Computed values

When villiaumite (sodium fluoride) is calculated with DFT-PBEsol, the bulk modulus is 49 GPa. Measurements on NaF (Fm-3m) find a bulk modulus of 46.5 GPa (ultrasonic).

We ran vdW-DF3-opt2 on Ba2YCu4O8 (space group Cmmm) and found that its bulk modulus is 118 GPa. Experimentally, it has a bulk modulus of 112 GPa (124, 301 K, high-pressure x-ray diffraction).

We ran vdW-DF2 on cubic barium fluoride (space group Fm-3m, no. 225) and found that its bulk modulus is 54 GPa. Experiment gives it a bulk modulus of 57 GPa (cubic, polycrystal, 293 K).

We ran r2SCAN, Reuss's bound at 300 K on Ta2AlC MAX phase (space group P63/mmc) and found that its bulk modulus is 201 GPa. In experiments on it, the bulk modulus is 251 GPa (by compression in a diamond-anvil cell).

We ran PET-MAD, Reuss's bound at 300 K, on a structure that the potential relaxed and DFT didn't on scheelite-type calcium molybdate (space group I4₁/a, no. 88) and found that its bulk modulus is 80 GPa. As measured, CaMoO4 (I41/a) has a bulk modulus of 80 GPa.

We ran BLYP on AlO(OH) (space group Pmn21) and found that its bulk modulus is 116 GPa. Experiment gives it a bulk modulus of 162.9 GPa (single crystal, Brillouin scattering).

When zinc-blende GaAs (space group F-43m) is calculated with AM05, the bulk modulus is 67 GPa. Measurements on it find a bulk modulus of 74.7 GPa.

We ran DFT-r2SCAN on wolframite-type manganese tungstate and found that its bulk modulus is 139 GPa. In the lab, it shows a bulk modulus of 131 GPa (single crystal, high-pressure single-crystal diffraction of Macavei and Schulz).